| Compound | Symmetry | Case | Method | Remark | Result | measured |
|---|---|---|---|---|---|---|
| MoPt₂ | - | (001) thin film, roughly 12 Å in thickness, outermost Pt sites occupied by Ni | PBEsol | - | density of states within about 0.2 eV of the Fermi level 1.045 states/eV per atom | - |
| NbVMo₂S₈ | P6̄m2 | neutral Nb-on-Mo antisite defect, supercell of 36 atoms | rVV10 | - | density of states within about 0.4 eV of the Fermi level 0.413 states/eV per atom; spin polarisation near the Fermi level -13.86 %; net spin moment of the cell 2.646 μB; largest spin moment on one atom 0.768 μB | - |
| lanthanum trialuminide | - | (0001) thin film, roughly 9 Å in thickness, outermost Al sites occupied by In | LDA | - | work function 3.89 eV | - |
| CuAl₇ | C2/m | - | PBE+D4 | - | density of states within about 0.4 eV of the Fermi level 0.365 states/eV per atom | - |
| chalcopyrite CdGeAs2 | I-42d | (110) surface, 12.6 Å film | PBEsol | - | calculated smallest direct gap 0.688 eV | bulk CdGeAs2 (I-42d): band gap = 0.56 eV (295 K, infrared transmission) |
| BaFe₂PAs (100) surface | I4mm | 7.7 Å thick film | PBEsol | doubtful | density of states within about 0.2 eV of the Fermi level 1.504 states/eV per atom | - |
| strontium difluoride | - | (111) thin film, roughly 10 Å in thickness, outermost F sites occupied by H | PBEsol | - | ionization energy 5.59 eV | - |
| L12-ordered Au₃Cu (111) surface | - | 6.9 Å thick film | r2SCAN | - | mean distance to the nearest neighbour 2.771 Å; distance between the film's outermost nuclei 4.710 Å; shortest distance between two atoms 2.726 Å | - |
| InAlO₃ | R32 | - | PBEsol | - | elastic constant C44 82.27 GPa; Poisson's ratio (Hill average) 0.306; longitudinal speed of sound in a polycrystal 7.331 km/s; transverse speed of sound in a polycrystal 3.876 km/s; elastic Debye temperature 587.7 K | - |
| GdRuPdSi2 | I-4m2 | (100) surface, 6.1 Å film | PBE | doubtful | density of states within about 0.2 eV of the Fermi level 0.696 states/eV per atom; spin polarisation near the Fermi level -10.01 % | - |
| alpha-cristobalite silicon dioxide (100) surface | - | 7.4 Å thick film | HSE06@PBE | - | ionization energy 9.21 eV | SiO2 (amorphous): ionisation energy = 9.4 eV |
| nitratine (nitrate of soda) | R3̄c | Cl replacing O, 4.17% Cl substitution | PBEsol | - | lattice constant a 5.166 Å; lattice constant c 16.89 Å; mean distance from the doped site to its nearest neighbour 2.251 Å; change in volume per atom 5.083 % | - |
| MgZnSiO4 | Imma | neutral Si vacancy, 28-atom cell | rVV10 | doubtful: the run may have ended in a false, metastable or unconverged electronic or spin state | calculated widest gap near the Fermi level 3.112 eV | - |
| InAl2P3 | Cmc21 | - | MACE-MPA-0 (machine-learned potential) | - | volume 22.6 Å³/atom | - |
| layered hexagonal aluminium nitride (101̄0) surface | - | 11.4 Å thick film | MS2 | doubtful: it includes the strain energy of another functional's geometry | surface energy 2.03 J/m2 | - |
| magnesium metatitanate | P1̄ | - | r2SCAN | - | lattice constant a 3.165 Å; lattice constant b 5.809 Å; lattice constant c 6.573 Å | - |
| PtPdTe₄ | P2₁/c | - | PBEsol | - | volume 23.8 Å³/atom | - |
| hafnium zirconate (100) surface | Pmmn | 7.1 Å thick film | BLYP | - | ionization energy 5.34 eV | - |
| manganese monosulfide | R3̄m | Fe replacing Mn, substitution level 1/14 | PBEsol | - | lattice constant a 3.559 Å; lattice constant c 8.664 Å; mean distance from the doped site to its 6 nearest neighbours 2.462 Å; change in volume per atom -1.210 % | - |
| Hf₃WO₈ | Cmmm | - | MACE-MPA-0 (machine-learned potential) | - | volume 12.7 Å³/atom | - |
| BiAsFeAlO₆ | R3 | - | LAK | - | largest spin moment on one atom 4.183 μB | - |
| scandium mononitride | - | (001) thin film, roughly 11 Å in thickness, outermost Sc sites occupied by In | PBEsol | doubtful: the gap is so narrow that the bands may be crossed or inverted | calculated smallest direct gap 0.256 eV | - |
| TaW2Si6 | C2/m | (100) surface, 15.8 Å film | r2SCAN | - | density of states within about 0.2 eV of the Fermi level 0.390 states/eV per atom | - |
| Ta₂MoWS₈ | - | free-standing 2D crystal | PBEsol | - | mean distance to the nearest neighbour 2.413 Å; height between the outermost atoms 3.117 Å; lattice constant a 6.468 Å; lattice constant b 11.22 Å; mean distance from W to its 6 nearest neighbours 2.409 Å; mean distance from Mo to its 6 nearest neighbours 2.413 Å | - |
| tantalum(V) oxide | Cmmm | N replacing O (site 3 of 3), 10% N substitution | LDA | doubtful | largest spin moment on one atom 0.233 μB | - |
| Y₂ScInN₄ | Cm | - | PBE | - | volume 13.6 Å³/atom | - |
| ZrTiSi₂ (100) surface | P2₁/m | 10.3 Å thick film | PBE | - | work function 3.66 eV | - |
| PbSi₃CGe₃ (010) surface | Cm | 7.7 Å thick film | PBEsol | - | density of states within about 0.2 eV of the Fermi level 0.276 states/eV per atom | - |
| Pb₂Sn₂S₃Se₃ | C2/m | free-standing 2D crystal, number of layers: 2 | PBE+D3(BJ) | doubtful: the average over energy may be far from the value at the Fermi level itself, and can even change the other way | density of states within about 0.2 eV of the Fermi level 0.513 states/eV per atom | - |
| rhombohedral boron nitride | - | free-standing 2D crystal, number of layers: 2 | rev-vdW-DF2 | doubtful | ionization energy 5.91 eV | - |
| 2H-molybdenum(IV) sulfide | - | As replacing S, +3.6% biaxial strain in the (0001) plane, 1/16 doping | PBE+D3(BJ) | - | lattice constant a 3.261 Å; lattice constant c 11.78 Å; mean distance from the doped site to its 3 nearest neighbours 2.542 Å; change in volume per atom -1.187 % | - |
| HfTiSi2 | Pmc21 | (010) surface, 5.1 Å film | RPBE | doubtful: it includes the strain energy of another functional's geometry | surface energy 2.25 J/m2 | - |